Simulation summary

* HfZr₂MoO₈ (Pmm2, no. 25): DFT-PBE volume 11.0 A^3/atom
* Sn₃P₄ (P6₃/m, no. 176): DFT-PBE volume 30.2 A^3/atom
* HfO₂ (P3₂21, no. 154): SevenNet-l3i5+D3(BJ) (machine-learned potential) (remark: doubtful) volume 24.8 A^3/atom; vs lab value: HfO2 (P21/c): volume 11.53 Å³/atom (diffraction)
* ordered Hf₀.₁₂₅Zr₀.₇₅Ti₀.₁₂₅N (P2/m, no. 10), +3% uniaxial strain along [010]: SevenNet-l3i5 (machine-learned potential) volume 12.0 A^3/atom
* ordered Cd₀.₇₅Hg₀.₂₅Te (Pm, no. 6), -1.5% uniaxial strain along [010]: optB88-vdW volume 36.9 A^3/atom
* zinc-blende GaN (F-43m): PET-OMAD-S+D3(BJ) (machine-learned potential) volume 11.2 A^3/atom; vs lab value: GaN (P63mc): volume 11.52 Å³/atom (diffraction)
* zinc-blende GaAs (F-43m): revPBE volume 24.5 A^3/atom; vs lab value: volume 22.59 Å³/atom (diffraction)
* ordered Zn₀.₅Hg₀.₅Se₀.₅Te₀.₅ (Pmm2, no. 25), +1.5% biaxial strain in the (001) plane: DFT (LDA) volume 27.8 A^3/atom
* hexagonal ReB₂, at 3 GPa: SevenNet-l3i5 (machine-learned potential) volume 9.1 A^3/atom; vs lab value: ReB2 (P63/mmc) at ambient pressure: volume 9.08 Å³/atom (diffraction)
* goethite (HFeO₂), -0.75% biaxial strain in the (001) plane: CHGNet 0.3.0 (machine-learned potential) (remark: not the ground state) volume 8.9 A^3/atom; vs lab value: unstrained HFeO2 (Pnma): volume 8.63 Å³/atom (273 K, diffraction)
* LaSiGeTaO₈ (I4̄m2, no. 119), +0.75% biaxial strain in the (100) plane: DFT-PBEsol volume 12.5 A^3/atom
* TaSi₄C₅ (P3m1, no. 156), -0.75% biaxial strain in the (0001) plane: PET-OMat-S (machine-learned potential) volume 11.1 A^3/atom
* FeCo₄ (C2/m, no. 12), +2% uniaxial strain along [100]: MEAM (force field) volume 11.4 A^3/atom
* ordered Hf₀.₂Ti₀.₈N (I4/m, no. 87), -3% biaxial strain in the (100) plane: DFT-r2SCAN volume 9.6 A^3/atom
* HfZr₂CN₂ (C2, no. 5), +3.6% uniaxial strain along [010]: PET-OMat-S (machine-learned potential) volume 12.5 A^3/atom
* ordered Ge₀.₆₂₅Si₀.₃₇₅ (P3m1, no. 156), at 2 GPa: DFT-PBEsol volume 21.1 A^3/atom
* delta′-NbN: MACE-MPA-0 (machine-learned potential) volume 10.9 A^3/atom; vs lab value: volume 10.55 Å³/atom (diffraction)
* YScGa₆N₈ (C2/m, no. 12): DFT-r2SCAN volume 10.5 A^3/atom
* NbCrSi (P6̄2m, no. 189), -0.8% uniaxial strain along [11-20]: DFT-PBE volume 14.0 A^3/atom
* In (I4/mmm): PBE+D4 volume 26.1 A^3/atom; vs lab value: volume 26.02 Å³/atom (diffraction)
* Ag₂Cu₂Al (R3m, no. 160), +3.6% uniaxial strain along [0001]: DFT-PBEsol volume 14.6 A^3/atom
* Sb₄As₃I₃ (C2/m, no. 12), +2% biaxial strain in the (001) plane: PBE+D3(BJ) volume 30.1 A^3/atom
* GaAlCO (P3m1), at 20 GPa: DFT-PBEsol volume 10.7 A^3/atom
* Ga₃PAs₂ (I4̄m2, no. 119): DFT-PBEsol volume 22.2 A^3/atom
* In2PSb (R3m): PET-OMat-S (machine-learned potential) volume 31.4 A^3/atom
* hexagonal ZnTe (P6₃mc, no. 186): DFT-PBEsol volume 27.8 A^3/atom; vs lab value: volume 27.59 Å³/atom (diffraction)
* B3 BeTe: DFT-PBE volume 22.5 A^3/atom
* fluorite-type LaH₂, started as fluorite: PBE+D4 volume 14.5 A^3/atom; vs lab value: volume 15.17 Å³/atom (diffraction)
* Nb3Ge (Pm-3m): DFT-PBEsol volume 16.6 A^3/atom; vs lab value: Nb3Ge (Pm-3n): volume 17.25 Å³/atom (diffraction)
* PbZnSe₂ (P3m1, no. 156): PET-MAD-S 1.6 (machine-learned potential) volume 30.3 A^3/atom
* ordered Mg₀.₅Cd₀.₅S₀.₅Se₀.₅ (P3m1, no. 156), +2.4% biaxial strain in the (10-10) plane: PET-OMAD-S (machine-learned potential) volume 25.9 A^3/atom
* GeSi4C4Sn (Imm2), +1.5% biaxial strain in the (001) plane: DFT-PBEsol volume 13.2 A^3/atom